Simulation summary

Within rev-vdW-DF2, barite-type barium chromate(VI) is found to have a polycrystalline shear modulus G of 12.6 GPa, a polycrystalline elastic modulus E of 35.0 GPa, an isotropic Poisson ratio ν of 0.392, an elastic stiffness constant C$_{11}$ of 90.4 GPa, an elastic stiffness constant C$_{12}$ of 48.3 GPa and an elastic stiffness constant C$_{13}$ of 38.2 GPa. Within r2SCANh, brown phase BaCuNd$_{2}$O$_{5}$ is found to have a lattice constant a of 6.708 Å and a lattice parameter c of 5.814 Å. Experimentally, it has a = 6.703, c = 5.819 Å (diffraction). Within r²SCAN, alpha-VIr (space group Cmmm) is found to have a spin moment of vanadium of 0.28 μ_B. Within PBE0, pyrochlore yttrium dititanate (space group Fd$\bar{3}$m, no. 227) is found to have an incompressibility of 208 GPa. When it is measured, the bulk modulus is 204 GPa (high-pressure X-ray diffraction). Within PBE0, chalcopyrite silver aluminum diselenide is found to have a calculated bandgap of 3.0 eV. When it is measured, the band gap is 2.55 eV. CsH2PO4 (space group P21/m) was studied in vdW-DF-cx, where its compressional wave velocity v$_{p}$ equals 3.38 km s⁻¹, its transverse sound speed c$_{T}$ equals 1.83 km s⁻¹ and its Debye temperature equals 238 K. K2Zn(CN)4 (space group Fd-3m) was studied in vdW-DF-cx, where its lattice constant a equals 12.552 Å. In the lab, it shows a = 12.57 Å (H1_1 (spinel type), diffraction). alpha-lanthanum metal was studied in MS2, where its lattice constant a equals 3.722 Å and its lattice parameter c equals 11.895 Å. Experiment gives La (P63/mmc) a = 3.772 Å (double hexagonal close-packed (alpha)).